Computed values

According to HSE06, Ba2RuRhGe2 (barium ruthenium rhodium germanide) (space group P-4m2, tetragonal) (remark: doubtful: it relaxed to a cell whose proportions differ from the given one's by over 8%; without LO-TO splitting) has a highest-frequency Γ mode without LO–TO splitting of 269 cm-1.

As measured, unstrained LuH2 (Fm-3m) has a highest zone-centre phonon of 1200 cm⁻¹ (powder, Raman spectroscopy). At the PET-OMat-S (machine-learned potential) level, fluorite-type LuH2 (space group Fm-3m) (+3% shear strain between [001] and [110]) (remark: without LO-TO splitting) shows a highest-frequency Γ mode without LO–TO splitting of 1196 cm-1.

At the SevenNet-0 (machine-learned potential) level, KInO2 (space group P-3m1) (remark: without LO-TO splitting) shows a highest-frequency Γ mode without LO–TO splitting of 443 cm-1.

According to PET-OMat-S (machine-learned potential), Sn2Ge5C (space group Cmm2, orthorhombic) (remark: without LO-TO splitting) has a highest-frequency Γ mode without LO–TO splitting of 464 cm-1.